Calculated properties

RuPtIr2Si8 (space group P2/m), at 2.5 GPa
functional: LDA (VWN)
electronic DOS in a window of about ±0.4 eV centered on the Fermi energy: 0.359 states/eV per atom

Li4NH (space group I4_1/a), +1% biaxial strain in the (100) plane
functional: DFT (PBEsol)
c-axis length: 9.910 Å
mass per unit volume: 1.244 g/cm3
nearest-neighbor distance averaged over all atoms: 1.932 Å
shortest Li–neighbor distance in the first coordination shell: 1.913 Å
first-shell Li bond distance (max.): 2.177 Å
strain perpendicular to the (100) plane: -1.333 %
expt.: unstrained Li4NH (tetragonal low-temperature phase, I41/a): a = 4.886, c = 9.918 Å (298 K, powder XRD)